DFT results

GeSnO$_4$ (Cmmm) by PBE → calculated smallest direct gap 0.628 eV
LiAlPCl (P63mc) by PET-MAD-S 1.6 (machine-learned potential) (remark: without LO-TO splitting) → highest zone-center phonon frequency 557 cm⁻¹
HfSiO4 (P21) by PBE → calculated band gap 4.9 eV [lab value: HfSiO4 (amorphous): band gap 6.0 eV]
W$_2$MoSi$_6$ (C222), +1% biaxial strain in the (100) plane by LDA → calculated band gap 0.0 eV
ZrFeP (P$\bar{6}$2m) by PW91 → density of states within about 0.2 eV of the Fermi level 0.570 states/eV per atom, spin polarisation near the Fermi level -29.80 %, largest spin moment on one atom 1.140 μB
cubic BaNbO$_3$ by r2SCAN (remark: doubtful: two programs disagree under PBEsol) → Poisson's ratio (Hill average) 0.276, longitudinal speed of sound in a polycrystal 6.855 km/s
W$_2$MoS$_6$, sheet by PBEsol → electron affinity 3.9 eV
Rb$_3$Cl$_2$Br (P$\bar{6}$m2), +2.4% uniaxial strain along [0001], other dimensions held by MACE-MPA-0 (machine-learned potential) → energy relative to the unstrained cell 2.261 meV/atom, uniaxial stress, positive in tension 0.771 GPa
In$_4$Ga$_3$AlN$_8$ (Pm) by GFN1-xTB (tight binding) → bulk modulus 87 GPa
L12 Zr$_3$Al by r2SCAN (remark: doubtful: it includes the strain energy of another functional's geometry) → formation energy -0.3 eV per atom
Ta$_4$SSe$_7$ (P3m1) by r2SCAN (remark: doubtful: it includes the strain energy of another functional's geometry) → formation energy -0.9 eV per atom
ErTaO$_4$ (I$\bar{4}$m2) by PET-OMat-S (machine-learned potential) → volume 15 Å³ per atom [lab value: ErTaO4 (P2/c): volume 12.17 Å³/atom (diffraction)]
GaAlBAs$_3$ (Cm) by MACE-MPA-0 (machine-learned potential) (remark: doubtful: it includes the strain energy of another functional's geometry) → formation energy 0.0 eV per atom
TiW$_2$CN$_2$ (P$\bar{6}$m2) by PET-OMat-S (machine-learned potential) → formation energy -0.8 eV per atom
Si2C3 (R3m), at 12 GPa by non-SCC DFTB (tight binding) → volume 10 Å³ per atom
Mn3Co3Pt2 (P4mm) by PET-OMat-S (machine-learned potential) (remark: not the ground state) → bulk modulus 149 GPa
KAgBr$_2$ (P$\bar{3}$m1), +0.75% biaxial strain in the (0001) plane by PBEsol → lattice constant a 4.267 Å, lattice constant c 7.189 Å, density 4.493 g/cm³, mean distance to the nearest neighbour 2.970 Å, shortest distance from K to its first shell of neighbours 3.240 Å, longest distance from K to its first shell of neighbours 3.595 Å
Ge$_2$ZrSnO$_6$ (R3m) by PBEsol → lattice constant a 5.750 Å, lattice constant c 14.64 Å, density 5.363 g/cm³, mean distance to the nearest neighbour 2.001 Å, shortest distance from Sn to its first shell of neighbours 2.019 Å, longest distance from Sn to its first shell of neighbours 2.153 Å
Ba$_3$ZrSn$_2$O$_9$ (P$\bar{3}$m1) by PBE (remark: doubtful: it includes the strain energy of another functional's geometry) → formation energy -2.5 eV per atom
TiRuO$_4$ (P2$_1$/c), at 2.5 GPa by PBEsol → density of states within about 0.4 eV of the Fermi level 0.644 states/eV per atom, spin polarisation near the Fermi level -12.11 %, largest spin moment on one atom 0.308 μB
WMoN2 (P3m1), +1.5% biaxial strain in the (10-10) plane by PBE (remark: doubtful: the average over energy may be far from the value at the Fermi level itself, and can even change the other way) → density of states within about 0.2 eV of the Fermi level 0.697 states/eV per atom
InBAsP (Pmm2) by PET-OMat-S (machine-learned potential) → formation energy 0.1 eV per atom
cubic perovskite BaTiO$_3$ by r2SCAN → volume 13 Å³ per atom [lab value: volume 12.89 Å³/atom (diffraction)]
SrRuPt (Imma) by PBEsol → density of states within about 0.2 eV of the Fermi level 0.712 states/eV per atom
ZnSnCSe (I2$_1$2$_1$2$_1$), -0.75% uniaxial strain along [010] by PBE (remark: doubtful: the gap is so narrow that the bands may be crossed or inverted) → calculated smallest direct gap 0.114 eV
TaSiC2 (P63mc) by PBEsol → volume 12 Å³ per atom
CuSnO$_3$ (C2/m) by PBE → volume 13 Å³ per atom
MnFePtNi (Pmm2), -0.5% biaxial strain in the (001) plane by PBE → lattice constant a 2.714 Å, lattice constant b 3.567 Å, lattice constant c 5.421 Å, density 11.53 g/cm³, mean distance to the nearest neighbour 2.596 Å, shortest distance from Mn to its first shell of neighbours 2.601 Å
rutile TiO$_2$ by PBEsol → elastic constant C33 497.9 GPa, elastic constant C44 118.7 GPa, Poisson's ratio (Hill average) 0.292 [lab value: C33 469.9 GPa (rutile, single crystal), C44 124.43 GPa (rutile, single crystal, 298 K), Poisson's ratio 0.28 (296 K, purity 99.6%, sample density 4.01 g/cm3)]
L10 FePd by r2SCAN+rVV10 → density of states within about 0.2 eV of the Fermi level 0.621 states/eV per atom, mean Fermi velocity 5.255 10⁵ m/s, spin polarisation near the Fermi level -59.83 %, largest spin moment on one atom 3.237 μB [lab value: ordered moment 3.01 μB (for Fe, extrapolated from room temperature to 0 K, by neutron diffraction)]
ZrSSe (P3m1) by rev-vdW-DF2 → shear modulus (Hill average) 25.67 GPa, Young's modulus (Hill average) 62.70 GPa, elastic constant C11 126.4 GPa, elastic constant C12 26.20 GPa, elastic constant C13 10.27 GPa
α-Fe by PBEsol → net magnetic moment 2.2 μB per atom [lab value: saturation moment per atom 2.22 μB (ground state)]